compound & symmetry & case & method & volume [Å³/atom] & experiment \\
\hline
Na2TiF6 & P-62m & - & DFT-r2SCAN & 10.3 & Na2TiF6 (P-3m1): volume 13.93 Å³/atom (diffraction) \\
ScHfTi4 & P-6 & - & DFT-HSE06 & 19.2 & - \\
zirconia & C2/m & - & PET-OMat-S+D3(BJ) (machine-learned potential) & 14.9 & ZrO2 (P21/c): volume 11.74 Å³/atom (diffraction) \\
B2 strontium telluride & - & - & vdW-DF3-opt2 & 33.0 & - \\
Pd$_{3}$Zn$_{2}$Al intermetallic & Cmmm & - & PET-OMat-S (machine-learned potential) & 14.5 & - \\
Ca2SSe & R-3m & -0.75% biaxial strain in the (0001) plane & WC & 23.6 & - \\
Al$_{2}$GaNiRh$_{2}$Ti$_{3}$ & Amm2 & - & SevenNet-0 (machine-learned potential) & 14.7 & - \\
strontium bismuth zirconium oxide SrBi$_{2}$ZrO$_{6}$ & R3 & at 8 GPa & AM05 & 14.4 & - \\
ZrCuAl$_{5}$ intermetallic & P4/mmm & - & MS2 & 16.6 & - \\
Zr$_{4}$C$_{2}$SbTe & P$\bar{6}$m2 & - & rVV10 & 18.6 & - \\
zirconium titanium selenide Zr$_{2}$TiSe$_{6}$ & C2/m & - & r2SCAN+rVV10 & 24.5 & - \\
Al6TeO12 & R-3 & - & HSEsol & 8.9 & - \\
CuPdAsO & P4/nmm & - & DFT-r2SCAN & 16.5 & - \\
ordered TiW$_{0.5}$Mo$_{0.5}$C$_{2}$ & P2/m & - & DFT-PBEsol & 10.0 & - \\
SrSF & C2/m & - & PET-MAD-S 1.6 (machine-learned potential) & 19.8 & - \\
Tl$_{4}$SbBi$_{3}$ & P$\bar{4}$3m & - & DFT-r2SCAN & 40.2 & - \\
yttrium indium fluoride YInF$_{6}$ & Fm$\bar{3}$m & - & DFT-HSE06 & 19.1 & - \\
L12 Ir$_{3}$Hf & - & - & mBEEF & 14.7 & volume 15.13 Å³/atom (diffraction) \\
Cd$_{2}$SPo & I$\bar{4}$2d & - & DFT-PBEsol & 30.3 & - \\
CsZnInF6 & P312 & - & DFT-r2SCAN & 19.2 & - \\
Ni2CuAl & Fm-3m & - & DFT-PBEsol & 11.2 & - \\
lanthanum indium fluoride LaInF$_{6}$ & Fm$\bar{3}$m & under biaxial strain of -1% in the (001) plane & DFT-PBEsol & 20.8 & - \\
RuPt$_{4}$ intermetallic & I4/m & - & DFT-PBEsol & 14.7 & - \\
ScAuSe2 & P-3m1 & - & DFT-HSE06 & 21.6 & - \\
Na6In2As3P & Cm & - & DFT (LDA) & 23.9 & - \\
tetragonal rutile tin dioxide & - & under biaxial strain of -1.2% in the (100) plane & DFT-HSE06 & 11.9 & unstrained SnO2 (P42/mnm): volume 11.92 Å³/atom (diffraction) \\
NbHfCN & I4$_{1}$md & - & DFT-PBEsol & 11.3 & - \\
copper cadmium tin telluride Cu$_{2}$CdSnTe$_{4}$ & I$\bar{4}$2m & - & revPBE0 & 31.1 & - \\
CaMgAu$_{2}$Al intermetallic & I$\bar{4}$m2 & - & MACE-MPA-0 (machine-learned potential) & 21.6 & - \\
CdSiF$_{6}$ & R$\bar{3}$ & under biaxial strain of +1% in the (10$\bar{1}$0) plane & DFT-PBEsol & 12.9 & - \\
HgAg$_{2}$GeS$_{2}$Te$_{2}$ & Fmm2 & - & DFT (LDA) & 26.0 & - \\
WRu$_{3}$ intermetallic & P6$_{3}$/mmc & - & DFT-r2SCAN & 14.0 & - \\